Compound, Symmetry, System, Functional, Result, lab value
ZnAu2Sb2, I4/mmm, -, PET-MAD-S 1.6 (machine-learned potential), average volume per atom 22.8 Å³/atom, -
CuSn3O4, -, "isolated sheet, +3% in-plane uniaxial strain perpendicular to the shortest lattice vector", PBEsol+D3, computed Eg 0.00 eV, -
SnGe2SiO8, Immm, -, MACE-MPA-0 (machine-learned potential), average volume per atom 10.0 Å³/atom, -
Pb6HgZnSe8, P2/m, -, HSE06@PBE, computed minimum vertical band gap 1.241 eV, -
WMo3Se8, P-6m2, +0.5% biaxial strain in the (0001) plane, rev-vdW-DF2, (0001) out-of-plane strain -0.229 %, -
B3SbAs2, Imm2, -, r2SCAN meta-GGA, ρ_calc 5.571 g/cm³; average distance from each atom to its closest neighbor 2.099 Å; a 3.494 Å; b 10.48 Å; unit-cell parameter c 4.949 Å; ⟨d⟩ from the Sb site to its 4 NNs 2.248 Å, -
Li2TaOsO6, R3, -, r2SCAN meta-GGA, largest on-site spin moment 1.386 Bohr magnetons, -
Fe5Co4Ni, P4/mmm, -, RPBE, net magnetic moment μ 2.15 μB per atom, "Fe5Co4Ni (alloy, Im-3m): saturation moment per atom = 2.126 μB (300 K, VSM saturation at room temperature)"